r²SCAN gives rutile tin dioxide (+2.4% (110) biaxial strain) a computed band gap of 1.2 eV. As measured, unstrained SnO2 (P42/mnm) has a band gap of 3.6 eV (300 K, optical).

mBJ gives BiSbSTe2 in Cm (-1% uniaxial strain along [010]) a computed band gap of 0.8 eV.

MS0 gives Cd3As2O8 in P-1, triclinic a computed band gap of 2.1 eV.

GW (G₀W₀@HSE06) predicts that BaSnBiTaO6 in Cm has a computed band gap of 3.9 eV.

HISS predicts that ScGeS in P4/nmm, tetragonal (lattice parameters set to YGeS values) has a computed band gap of 0.0 eV.

mBEEF predicts that RhPdCuAl in F-43m, cubic (+3% (111) biaxial strain) has a computed band gap of 0.0 eV.

HSE predicts that YZrNb2Ge2 in P4mm, tetragonal has a computed band gap of 0.0 eV.

GW (G₀W₀@HSE06) gives Ga3AlP2Sb2 in Cmm2, orthorhombic (ε = +4.5% along [001], all other strain components zero) a computed band gap of 0.9 eV.

GGA-PBEsol gives Mg2RhAl3 in R-3m a computed band gap of 0.0 eV.

B3LYP predicts that Cs2HgGeSe4 in I-4, tetragonal has a computed band gap of 2.2 eV.

GGA-PBEsol predicts that B2 LaTl has a computed band gap of 0.0 eV.

HSE06+D3(BJ) predicts that NbPt2S5Se in P3m1, trigonal has a computed band gap of 0.0 eV.